Calculated properties

crystal, space group, system, theory, remark, result, expt.
trigonal Zn4SSe2Te, "P3m1, No. 156", "(11-20)-oriented surface, slab thickness = 6.1 Å", DFT (PBE), -, ⟨dNN⟩ 2.407 Å; distance between the top and bottom atomic planes of the slab 4.798 Å; minimum distance between any two atoms 2.270 Å, -
Ga2TeSe, -, "neutral Ga-on-Se antisite in a sheet, 36-atom cell", DFT (PBE), -, calculated largest energy gap near the Fermi level 0.718 eV; calculated HOMO-LUMO energy gap ΔEHL 0.000 eV, -
cubic Al12W, "Im-3, No. 204", "neutral Al self-interstitial, simulation box of 26 atoms", DFT (PBEsol), -, largest atomic shift in the host crystal 0.607 Å, -
Ti2RuAl3, I-4m2, -, DFT (PBEsol), -, cell parameter a 4.025 Å; lattice parameter c 22.67 Å, -
monoclinic GaInO3, "Cm, No. 8", -, HSE06@PBE, -, calculated largest energy gap near the Fermi level 2.990 eV; calculated HOMO-LUMO energy gap ΔEHL 2.990 eV, "GaInO3 (β-Ga2O3 type, C2/m): band gap 3.3 eV (approximate)"
monoclinic TiZr2N3, "P2/m, No. 10", "neutral interstitial C, pure-element reservoirs, 24-atom supercell", MACE-MPA-0 (machine-learned potential), -, E_f 2.8 eV, -
monoclinic HfO2, P21/c, "N substituting for O (4-fold site), 1 in 16", DFT (r2SCAN), -, substitution energy E_sub 5.6 eV, -
cubic Rh2Ca, "Fd-3m, No. 227", "substitutional Pd impurity at the Rh site, substitution level 1/16", r2SCAN+rVV10, -, density of states within about 0.4 eV of the Fermi energy 0.840 states/eV per atom, -
tetragonal AlGa2P3, "I-4m2, No. 119", "(100)-oriented surface, slab thickness = 3.9 Å", PBE+D3, -, EA 3.7 eV, -
cubic Sn4GeC3, "P-43m, No. 215", -, DFT (PBEsol), -, bulk modulus B0 101 GPa, -
Ti2CN, R-3m, "neutral N-on-C antisite, 28-atom cell", DFT (LDA), -, density of states within about 0.4 eV of the Fermi energy 0.322 states/eV per atom, -
rhombohedral RuBiO3, "R3c, No. 161", -, HSEsol, -, calculated band gap 0.0 eV, -
Cd2ZnS3, C2, "(100) surface, 18.0 Å film", PBE0@PBE, -, calculated direct band gap 3.324 eV, -
hexagonal palladium silicide, -, "substitutional Ga impurity at the Si site (site 2 of 2), dopant: Ga, 11.1%", rVV10, -, density of states within about 0.4 eV of the Fermi energy 0.266 states/eV per atom, -
monoclinic MnCrB8, "C2/m, No. 12", "(100)-oriented surface, slab thickness = 5.4 Å", r2SCAN+rVV10, doubtful, electron work function 5.4 eV, -
rhombohedral VSiC2, "R3m, No. 160", -, DFT (PBEsol), -, density of states within about 0.4 eV of the Fermi energy 0.489 states/eV per atom, -
CuCa2O2Br2, -, "neutral Ca vacancy in a sheet, simulation box of 28 atoms", DFT (r2SCAN), doubtful, electron work function 6.6 eV, -
hexagonal InTaSe2, "P-6m2, No. 187", "substitutional Ga impurity at the In site, dopant: Ga, 25%", DFT (r2SCAN), -, cell parameter a 3.432 Å; lattice parameter c 9.307 Å; average distance from the impurity site to the 8 nearest atoms 3.306 Å; change in cell volume per atom -0.763 %, -
tetragonal TiYGe, "P4/nmm, No. 129", -, DFT (PBE), -, density of states within about 0.2 eV of the Fermi energy 1.058 states/eV per atom, -
CdHg2Se3, P3m1, "Ag substituting for Hg (site 1 of 2), 1 in 8", hybrid DFT (HSE06), -, calculated largest energy gap near the Fermi level 0.318 eV; calculated HOMO-LUMO energy gap ΔEHL 0.000 eV, -
monoclinic Sn5MgO6, "Cm, No. 8", "2D sheet, layer count 1", DFT (LDA), doubtful, EA 3.0 eV, -
tetragonal HgNa2O2, "I4/mmm, No. 139", -, MACE-MPA-0 (machine-learned potential), -, mean atomic volume 16 Å³/atom, volume 15.49 Å³/atom (diffraction)
orthorhombic NiPtGe2, "Pmn2_1, No. 31", "(100)-oriented surface, slab thickness = 5.5 Å", optB88-vdW, -, electron work function 4.8 eV, -
orthorhombic In3PAs2, "Pmm2, No. 25", -, SevenNet-l3i5 (machine-learned potential), -, formation energy -0.2 eV atom⁻¹, -
D022 TaPd3, I4/mmm, "(100) surface, 3.9 Å film", DFT (PBE), -, ⟨dNN⟩ 2.638 Å; distance between the top and bottom atomic planes of the slab 2.642 Å; minimum distance between any two atoms 2.598 Å, -
trigonal GeSi2C2Sn, "P3m1, No. 156", "(11-20)-oriented surface, slab thickness = 7.0 Å", DFT (PBE), doubtful: it includes the strain energy of another functional's geometry, γ_surf 0.8 J/m2, -
rhombohedral yttrium monochloride, "R-3m, No. 166", "2D sheet, layer count 2", rev-vdW-DF2, -, cleaving energy 0.2 J/m2, -
rhombohedral lithium niobate, "R3c, No. 161", "(11-20)-oriented surface, slab thickness = 10.4 Å", DFT (PBE), -, ⟨dNN⟩ 1.884 Å; distance between the top and bottom atomic planes of the slab 9.796 Å; minimum distance between any two atoms 1.777 Å, -
orthorhombic NiLaSi2, "Cmcm, No. 63", "(001)-oriented surface, slab thickness = 8.2 Å", DFT (PBEsol), -, γ_surf 1.5 J/m2, -
SiGe, Pmma, "(100) surface, 11.9 Å film, hydrogen-capped", DFT (PBE), -, film thickness t between the outermost non-hydrogen atom centers 9.925 Å; d_min (non-H atoms only) 2.362 Å, -
zinc-blende GaP, F-43m, "(110) surface, 15.6 Å film", DFT (PBEsol), -, EA 4.1 eV, "electron affinity 3.45 eV (single crystal, (110) face, cleaved surface, approximate preliminary value, photoemission)"
Sr2ScVO6, I4/m, -, DFT (PBEsol), without LO-TO splitting, highest phonon wavenumber at q = 0 (without LO–TO splitting) 801 1/cm, -